Simulation summary

Copper on the silicon site in orthorhombic dicobalt silicide (1 in 8) was studied in DFT (r2SCAN), where its a-axis lattice constant equals 4.848 Å, its length of lattice vector b equals 3.723 Å, its unit-cell parameter c equals 7.015 Å, its doped-site bond distance d_avg, averaged over the 10 nearest neighbours equals 2.424 Å and its change in average atomic volume equals 1.102 %. Within DFT (PBEsol), As2Ba2MnO2Zn2 in No. 139 is found to have an a-axis lattice constant of 4.170 Å and a unit-cell parameter c of 19.09 Å. As measured, it has a = 4.234 Å. Within DFT (r2SCAN), CuGaPt2 in No. 69 is found to have an a-axis lattice constant of 5.659 Å, a length of lattice vector b of 5.663 Å, a unit-cell parameter c of 6.967 Å, a crystal density of 15.57 g/cm3, a mean nearest-neighbour (NN) spacing of 2.653 Å and an average nearest-neighbor distance around Cu (CN = 12) of 2.712 Å. Within rVV10, HfS8SnTi2 in No. 156 is found to have an a-axis lattice constant of 3.585 Å and a unit-cell parameter c of 23.42 Å.